formula	space group	case	method	V/N [Å³ per atom]	experiment
KCN	No. 160	-	HSE06	20	-
Al8Ta	No. 139	-	MS2	16	-
zinc-blende SiSn	-	biaxial ε∥ = -0.75%, (111) plane	GFN1-xTB (tight binding)	27	-
Zn3Cd2Se3Te2	No. 160	P = 0.5 GPa	Stillinger-Weber (force field)	27	-
CuNpNO	No. 129	-	LDA	11	-
PbSnO3	Pnma	at 6 GPa	PET-OMAD-S (machine-learned potential)	13	PbSnO3 (Fd-3m) at ambient pressure: volume = 15.39 Å³/atom (diffraction)
YBaBS4	No. 12	-	PBEsol	22	-
Cd2HgO3	C2/m	-	PBEsol	13	-